First-principles data

Ba2ZnSi2O7 (C2/c, #15) by revPBE => cell length a 8.597 Å, length of lattice vector b 10.938 Å, c-axis lattice parameter 8.614 Å, ∠(a, c) 110.79 deg
Be2C (diberyllium carbide) (Fm-3m, #225) by HSE06+D3 => volume 6.4 Å3/atom [experiment: volume = 6.77 Å³/atom (diffraction)]
HoPt3 (Pm-3m, #221) by rVV10 => cell length a 4.155 Å [experiment: a = 4.058 Å (ordered Cu3Au type)]
Eu (europium) (Im-3m, #229) by AM05 => single-crystal elastic constant C33 20.2 GPa, single-crystal elastic constant C44 19.8 GPa, single-crystal elastic constant C66 19.8 GPa